Simulation summary

Lu2Ni2Al (Immm, No. 71) by r2SCAN meta-GGA → average volume per atom 17 Å3/atom
CaBeSi (P63/mmc), compare: mixture by DFT-LDA → LDA equilibrium volume 17.81 Å3/atom, formation energy in the local density approximation -0.388 eV per atom
MgMnPb (P4/nmm) by r2SCAN meta-GGA → magnetic moment per atom 0.0 μB/atom
KZnP (P63/mmc, No. 194) by r2SCAN meta-GGA → clamped-ion permittivity ε∞ computed with the r2SCAN functional 6.84
Co6Fe3Ge3O16 (C2, No. 5) by r2SCAN meta-GGA → average volume per atom 10 Å3/atom
EuCu4P3 (P4/mmm) by r2SCAN meta-GGA → maximum local magnetic moment 6.70 Bohr magnetons, saturation magnetisation μ_0M_s 0.65 T, magnitude of the spin polarisation of the Fermi-level density of states 8 %, E(lowest non-FM order) − E(FM) 5 meV per magnetic atom
cubic Laves phase ytterbium dialuminide by r2SCAN meta-GGA → K0 71 GPa [experimental value: bulk modulus 47.5 GPa (approximate, from reported compressibility)]
Li2FeO3 (Cc, No. 9) by PBE+U → maximum local magnetic moment 3.21 Bohr magnetons, saturation magnetisation μ_0M_s 0.00 T, E(lowest non-FM order) − E(FM) -23 meV per magnetic atom
ScRhAl (Pnma, No. 62) by r2SCAN meta-GGA → shear modulus G 38 GPa, elastic modulus (E) 105 GPa
Ni2GeSe4 (P-4m2, No. 115) by r²SCAN+rVV10 → crystal density 5.63 g/cm³, ΔE vs. competing phases 100 meV per atom, E_coh 3.78 eV per atom, DOS at the Fermi level 0.36 per eV per atom
Ca2Lu2O5 (C2/m, No. 12) by HSE06 hybrid DFT → calculated minimum direct band gap 5.68 eV
Cu2GaAlTe4 (I-4, No. 82) by r2SCAN meta-GGA → E_form -0.4 eV per atom
NiAs-type magnesium telluride (P63/mmc, No. 194) by HSE06 hybrid DFT → calculated band gap Eg 0.0 eV [experimental value: MgTe (F-43m): band gap 3.6 eV]
BiGaIrO6 (P312, No. 149) by r2SCAN meta-GGA → maximum local magnetic moment 0.99 Bohr magnetons, saturation magnetisation μ_0M_s 0.00 T, E(lowest non-FM order) − E(FM) -90.5 meV per magnetic atom
AgPSe3 (C2/m, No. 12) by r²SCAN+rVV10 → average volume per atom 23 Å3/atom
CeMg5Ru4 (P4/m, No. 83) by r2SCAN meta-GGA → average volume per atom 17 Å3/atom